crystal; space group; functional; result; measured
chalcopyrite ZnGeN₂; -; hybrid DFT (HSE06); calculated E_gap 3.0 eV; ZnGeN2 (beta-NaFeO2-type orthorhombic, Pna21): band gap = 3.4 eV (powder, UV-vis diffuse reflectance)
MgCd₂Se₂S; Cmc2₁, no. 36; r2SCAN+rVV10; "mass per unit volume 4.61 g/cm³; energy relative to the most stable decomposition products 42 meV/atom; E_coh per atom 3.17 eV per atom"; -
Zr₄GaPb₂N₂; P3m1, no. 156; DFT (r2SCAN); calculated E_gap 0.0 eV; -
Tl₃Y₅O₁₂; P6₃mc, no. 186; hybrid DFT (HSE06); net magnetization 0.0 μB/atom; -
Na₄Mg₄RuBi₃; P1̄, no. 2; DFT (r2SCAN); "maximum local magnetic moment 1.29 Bohr magnetons; saturation magnetization 0.00 T; magnetic energy difference ΔE = E_other − EFM (lowest-energy other order) -42 meV per magnetic atom"; -
Cd₃ZnNb₄O₁₄; C2, no. 5; DFT-PBEsol; net magnetization 0.0 μB/atom; -
MgGa₂GeN₄; I4̄2m, no. 121; DFT (r2SCAN); average volume per atom 12 Å³ per atom; -
Y₃Pt₅Se; I4/mmm, no. 139; DFT (r2SCAN); "mass per unit volume 12.35 g/cm³; energy relative to the most stable decomposition products 25 meV/atom; E_coh per atom 6.16 eV per atom; DOS at the Fermi level 0.55 per eV per atom"; -
Mg₃Si₂Se₆; P3̄1c, no. 163; derived from HSE06, and from the study of doping limits (r2SCAN+rVV10, against HSE06's band edges); energy difference between the n-type and p-type doping limits 0.99 eV; -
LiAs₃O₈; P2/c, no. 13; r2SCAN+rVV10; formation energy from the elements -1.4 eV per atom; -
C15 ZrCo₂; Fd3̄m, no. 227; DFT (r2SCAN); bulk modulus K 165 GPa; bulk modulus = 153 GPa
CuAl₂₁S₃₂; P4̄m2, no. 115; derived from HSE06, and from the study of doping limits (r2SCAN+rVV10, against HSE06's band edges); energy difference between the n-type and p-type doping limits 0.41 eV; -
Ta₇Te₄Se₉; R3, no. 146; DFT (r2SCAN); net magnetization 0.0 μB/atom; -
ordered PdIn₀.₅Al₀.₅; P4/mmm, no. 123; DFT (r2SCAN); average volume per atom 16 Å³ per atom; -
betaII-Li₂FeSiO₄; -; r2SCAN+U; "mass per unit volume 3.27 g/cm³; energy relative to the most stable decomposition products -24 meV/atom"; -
MgSnN₂; R3̄m, no. 166; r2SCAN+rVV10; average volume per atom 11 Å³ per atom; -